First-principles data

PBEsol gives Pt$_{2}$In$_{3}$ (P-3m1, No. 164) a D$_{calc}$ of 12.31 g/cm3, a mean NN distance of 2.726 Å, a unit cell dimension a of 4.541 Å, a unit-cell parameter c of 5.546 Å and an average first-shell bond length around the In site of 2.959 Å. Experiment gives it a = 4.53, c = 5.51 Å (D5_13).

PBEsol predicts that delafossite CuGaO2 (R-3m) (at 5 GPa) (remark: doubtful) has a directionally averaged lattice thermal conductivity κ$_{L}$ at room temperature of 32.70 W/m·K, a c-axis component of the lattice thermal conductivity tensor at room temperature of 44.96 W/m·K and a lattice thermal conductivity (κ$_{xx}$ + κ$_{yy}$ + κ$_{zz}$)/3 at room temperature with one isotope per element of 33.29 W/m·K.

PET-OMat-S (machine-learned potential) predicts that TiAgAl2 (P-6m2) has a formation energy from the elements of -0.2 eV atom⁻¹.

PBEsol gives Pd3Pb (Pm-3m) a Hill-averaged Poisson ratio of 0.344, a longitudinal wave speed c$_{L}$ in a polycrystal of 4.215 km s⁻¹, an isotropic aggregate V$_{S}$ of 2.054 km s⁻¹ and a Debye temperature from elastic constants of 270.1 K.

PET-OMAD-S (machine-learned potential) predicts that CsLiF2 (P4/mmm) has a mean atomic volume of 21 Å³ per atom. In the lab, CsLiF2 (C2/c) shows a volume of 17.88 Å³/atom (diffraction).

r2SCAN gives WNi (Pm-3m) (remark: doubtful: the cell is unstable against strain in DFT) a C11 of 149.0 GPa, a C12 of 346.8 GPa and a C44 of 73.92 GPa.

GW (G0W0@PBE) predicts that strontiofluorite (strontium fluoride) (-3.6% (001) biaxial strain) has a calculated electronic band gap of 10.2 eV.

WC predicts that KScO$_{2}$ (R-3m, No. 166) has a mean atomic volume of 13 Å³ per atom.

HSE06@PBE predicts that SrWS$_{4}$ (I4$_{1}$/a, No. 88) has a calculated electronic band gap of 2.1 eV.

PBE predicts that AlB2-type ScB2 (P6/mmm) (remark: without LO-TO splitting) has a highest-frequency Γ mode without LO–TO splitting of 741 cm⁻¹.

PBEsol gives NaCl-type lanthanum monotelluride (remark: doubtful) a room-temperature resistivity of 24 μΩ-cm. Experimentally, it has a resistivity of 50 μΩ cm (NaCl type).

PBE gives 3C-silicon carbide an electron effective mass m* of 0.29 m₀. In experiments on it, the electron mass is 0.32 m_e (3C, conductivity).

PBEsol gives tungsten phosphide (P-6m2, No. 187) a density of states N(E) averaged over approximately E$_{F}$ ± 0.2 eV of 0.379 states/eV per atom, a mean Fermi velocity ⟨v$_{F}$⟩ of 6.871 10⁵ m/s, a Voigt–Reuss–Hill shear modulus of 150.4 GPa, an isotropic Young's modulus in the Voigt–Reuss–Hill (VRH) scheme of 378.2 GPa, a C11 of 391.4 GPa and a C12 of 147.4 GPa.

PBEsol gives IrRhAl2 (P3m1) a formation energy from the elements of -0.3 eV atom⁻¹.

PBEsol gives fluorite-type SrCl2 (Fm-3m) a lowest optical-branch frequency at the BZ center (negative for an imaginary mode) of 143.9 cm⁻¹, a directionally averaged lattice thermal conductivity κ$_{L}$ at room temperature of 2.902 W/m·K and a lattice thermal conductivity (κ$_{xx}$ + κ$_{yy}$ + κ$_{zz}$)/3 at room temperature with one isotope per element of 2.925 W/m·K. As measured, SrCl2 (Fm-3m) has a thermal conductivity of 2.2074 W/(m K) (ceramic, 299.01 K, 99% dense, hot pressed with 3 vol% TiO2, corrected for radiation and TiO2, radial heat flow).

PBEsol predicts that beta-brass (CuZn) (Pm-3m) (-1% biaxial strain in the (111) plane) has a mean atomic volume of 12 Å³ per atom. As measured, unstrained CuZn (Pm-3m) has a volume of 12.77 Å³/atom (diffraction).

rev-vdW-DF2 predicts that B2 TiOs (Pm-3m, No. 221) has a Hill-averaged Poisson ratio of 0.270, a longitudinal wave speed c$_{L}$ in a polycrystal of 5.718 km s⁻¹, an isotropic aggregate V$_{S}$ of 3.211 km s⁻¹ and a Debye temperature from elastic constants of 434.9 K.

PBEsol on HSE06 bands + spin-orbit coupling predicts that rock-salt MgSe (Fm-3m) (+1.8% shear strain between [110] and [001]) has a spherically averaged electron mobility μ$_{n}$ (300 K) of 145.8 cm2/V·s and a p-type carrier mobility at room temperature (orientational average) of 34.64 cm2/V·s.

SevenNet-l3i5 (machine-learned potential) predicts that Ag$_{2}$CuAl (I-4m2, No. 119) has a mean atomic volume of 16 Å³ per atom.

PBEsol predicts that rock-salt NaBr (Fm-3m) has a C44 of 9.17 GPa, a Hill-averaged Poisson ratio of 0.265, a longitudinal wave speed c$_{L}$ in a polycrystal of 3.414 km s⁻¹, an isotropic aggregate V$_{S}$ of 1.932 km s⁻¹ and a Debye temperature from elastic constants of 216.3 K. When NaBr (Fm-3m) is measured, the C44 is 9.9 GPa (NaCl type, single crystal, 298 K), the Poisson's ratio is 0.26, the longitudinal speed of sound is 3.284 km/s (298 K), the transverse speed of sound is 1.89 km/s (at 298 K) and the Debye temperature is 224 K (NaCl structure, 298 K, from elastic constants).

PBE predicts that alpha-Zr$_{2}$N$_{2}$S (+2% (0001) biaxial strain) has a mean atomic volume of 15 Å³ per atom. Experiment gives unstrained Zr2N2S (P-3m1) a volume of 14.43 Å³/atom (diffraction).

MACE-MPA-0 (machine-learned potential) predicts that ScGaAl2N4 (P-42m) (+2.4% biaxial strain in the (001) plane) has a mean atomic volume of 12 Å³ per atom.

PBEsol gives tetragonal calcium disilicide a D$_{calc}$ of 2.666 g/cm3, a mean NN distance of 2.547 Å, a unit cell dimension a of 4.219 Å, a unit-cell parameter c of 13.47 Å and a minimum pair distance r$_{min}$ around Ca sites of 3.065 Å. Experimentally, CaSi2 (I41/amd) has a density of 2.58 g/cm³ (α-ThSi2 type, high-pressure high-temperature synthesised form, X-ray diffraction) and a = 4.283, c = 13.53 Å (α-ThSi2 type).

PBEsol predicts that cubic boron arsenide (F-43m, No. 216) (at 5 GPa) has a Hill-averaged Poisson ratio of 0.169, a longitudinal wave speed c$_{L}$ in a polycrystal of 7.909 km s⁻¹, an isotropic aggregate V$_{S}$ of 4.992 km s⁻¹ and a Debye temperature from elastic constants of 693.5 K. In experiments on BAs (cubic, F-43m) at ambient pressure, the Poisson's ratio is 0.22. In experiments on BAs (zincblende, F-43m) at ambient pressure, the Debye temperature is 800 K.